Calculated properties

Crystal	Space group	Theory	Formation energy from the elements [eV per atom]	measured
PdCl<sub>2</sub>	P4<sub>2</sub>/mnm	r2SCAN+rVV10	-0.65	PdCl2 (phase not stated): formation enthalpy -173.18 kJ/mol (298 K)
CaSi<sub>3</sub>	I4/mmm	r2SCAN	-0.16	-
Pa<sub>3</sub>ZrS<sub>4</sub>	Pm-3m	r2SCAN	-1.73	-
Ca<sub>2</sub>Mn<sub>2</sub>SbAs<sub>3</sub>	Pmn2<sub>1</sub>	r2SCAN+rVV10	-0.88	-
FePdF<sub>5</sub>	P-1	r2SCAN+U	-2.08	-
NaAuO<sub>2</sub>	C2/m	r2SCAN+rVV10	-0.92	-
Mg3PoS2	Cmc21	r2SCAN	-1.33	-
Hf<sub>2</sub>Nb<sub>3</sub>Co<sub>5</sub>	R-3m	r2SCAN	-0.22	-
Cu3Ru4O12	Cmmm	r2SCAN	-0.93	-
Mg2HfTiO6	R3	r2SCANh	-3.35	-
NiAl(OH)<sub>6</sub>	P1	r2SCAN+U+rVV10	-1.45	-
RbAs<sub>4</sub>O<sub>6</sub>F	P1	rev-vdW-DF2	-1.48	-
W<sub>3</sub>O<sub>4</sub>Cl<sub>8</sub>	P1	r2SCAN+rVV10	-1.58	-
KHSO<sub>4</sub>	P2<sub>1</sub>	r2SCAN+rVV10	-1.70	KHSO4 (Pbca): formation enthalpy -1158 kJ/mol (298.15 K)
InVO<sub>4</sub>-III	-	r2SCAN+U	-2.21	-
pyrite-type IrO<sub>2</sub>	-	r2SCAN	-0.87	IrO2 (TiO2 type, P42/mnm): formation enthalpy -57.7 kcal/mol, or -0.834 eV/atom (298 K)
Ta7NbS2	P4/nmm	r2SCAN+rVV10	-0.45	-
Ca2Fe2RuO8	C2	r2SCAN	-2.00	-
LuGa<sub>3</sub>	Pm-3m	r2SCAN	-0.50	formation enthalpy -209 kJ/mol (high-temperature direct synthesis calorimetry)
LiMn<sub>2</sub>Zn<sub>2</sub>P<sub>3</sub>	Cm	r2SCAN+rVV10	-0.50	-
SrSnS3	Pnma	r2SCAN+rVV10	-1.34	-
NbMnBe	Imma	r2SCAN	-0.13	-
GdFeSi	P4/nmm	r2SCAN+rVV10	-0.54	-
Fe<sub>2</sub>IrO<sub>6</sub>	Pnn2	r2SCAN+U	-1.22	-